Calculated properties

Q: What does r²SCAN give for Pd2Co3Ru2 (C2/m)?
A: The density of states within about 0.2 eV of the Fermi energy is 1.016 states/eV per atom, the spin polarization near the Fermi level is -29.01 % and the maximum local spin moment is 2.040 μ_B.

Q: What does WC give for KBaHgBi (F-43m)?
A: The m_e* is 0.16 m_0.

Task: estimate the HSE06 result for CdZnMg4Se6 (C2).
Answer: mass per unit volume 5.033 g cm⁻³, mean NN distance 2.703 angstrom, length of lattice vector a 6.716 angstrom, unit cell dimension b 11.62 angstrom, c-axis lattice parameter 6.722 angstrom and β (conventional cell) 109.6 °

Q: What does SevenNet-l3i5 (machine-learned potential) give for NiTiGe half-Heusler?
A: The bulk modulus K is 170 GPa.

Task: estimate the PET-OMat-S+D3(BJ) (machine-learned potential) result for SnLa2I2 (R-3m).
Answer: volume per atom 39 Å^3/atom

Q: What does HSE06 give for SnZn2Rh4Fe (P4/mmm)?
A: The density of states within about 0.2 eV of the Fermi energy is 0.144 states/eV per atom, the spin polarization near the Fermi level is -19.29 % and the maximum local spin moment is 3.749 μ_B.

Q: What does HSE06+D3(BJ) give for C10H4Cl5NO2S (P-1) (uniaxially strained by -2% along [001]) (remark: doubtful)?
A: The harmonic average of the effective mass of holes over crystal directions is 4.026 m_0.

Task: estimate the HSE06 result for InPd4Ni (Cmmm).
Answer: density of states within about 0.2 eV of the Fermi energy 0.270 states/eV per atom, spin polarization near the Fermi level -1.25 % and maximum local spin moment 0.995 μ_B

Task: estimate the r²SCAN+rVV10 result for Ir2MgO6 (Cmmm).
Answer: density of states within about 0.4 eV of the Fermi energy 0.476 states/eV per atom

Q: What does r²SCAN give for BiCu2AgSe4 (I-42m)?
A: The mass per unit volume is 6.322 g cm⁻³, the mean NN distance is 2.469 angstrom, the length of lattice vector a is 5.834 angstrom, the c-axis lattice parameter is 11.73 angstrom and the average distance from the Bi site to its 4 nearest neighbors is 2.741 angstrom.

Task: estimate the TM result for Ni2NbSi2 (I4/mmm).
Answer: formation energy -0.7 eV per atom

Q: What does MACE-MPA-0 (machine-learned potential) give for Au3Y2Si (Pmm2) (remark: without LO-TO splitting)?
A: The ω_max(Γ) is 298 cm-1.

Q: What does r²SCAN give for UGeS (I4/mmm)?
A: The density of states within about 0.2 eV of the Fermi energy is 1.015 states/eV per atom, the spin polarization near the Fermi level is 85.39 % and the maximum local spin moment is 2.151 μ_B.
When UGeS (P4/nmm) is measured, the ordered moment is 1.26 μB (for U, 4 K, neutron powder diffraction).

Q: What does SevenNet-0 (machine-learned potential) give for FePtPd3Ni3 (Pmm2)?
A: The VRH shear modulus G is 50.28 GPa, the VRH-averaged elastic modulus E is 138.7 GPa, the VRH Poisson's ratio is 0.379, the longitudinal wave velocity of the polycrystalline aggregate is 4.734 km s⁻¹, the S-wave velocity of the polycrystalline material is 2.087 km s⁻¹ and the θ_D^el is 295.2 K.

Task: estimate the GGA-PBEsol result for Fe2K6O5 (Cm) (uniaxially strained by +0.8% along [001]) (remark: doubtful).
Answer: m_e* 1.65 m_0

Task: estimate the rev-vdW-DF2 result for Pt2HfS2Se4 (P3m1).
Answer: formation energy -0.8 eV per atom

Task: estimate the PBEsol+SOC result for Ti4NO (I41md).
Answer: density of states within about 0.4 eV of the Fermi energy 0.548 states/eV per atom

Task: estimate the r²SCAN result for β-gallium(III) selenide (uniaxially strained by -1% along [001]).
Answer: volume per atom 25 Å^3/atom
In experiments on unstrained Ga2Se3 (Cc), the volume is 24.56 Å³/atom (diffraction).

Task: estimate the OFR2 result for Y5S6 (C2/m).
Answer: density of states within about 0.4 eV of the Fermi energy 0.364 states/eV per atom

Task: estimate the HSE06 result for bismuth niobate (Cmc21) (uniaxially strained by +2% along [100]).
Answer: calculated electronic band gap 3.7 eV
When unstrained BiNbO4 (phase not stated) is measured, the band gap is 2.6 eV.

Q: What does r²SCAN give for Gd2MoO6 (I-42m)?
A: The volume per atom is 15 Å^3/atom.

Task: estimate the r²SCAN result for Al6Co (R-3m) (ferromagnetic (11-20) planes stacked antiferromagnetically).
Answer: density of states within about 0.4 eV of the Fermi energy 0.453 states/eV per atom and maximum local spin moment 0.793 μ_B

Q: What does r²SCAN give for chromium vanadate (C2/m)?
A: The formation energy is -2.5 eV per atom.

Q: What does LDA give for fluorite-type purple plague (uniaxially strained by +2% along [110])?
A: The volume per atom is 18 Å^3/atom.
Experiment gives unstrained AuAl2 (Fm-3m) a volume of 18.00 Å³/atom (diffraction).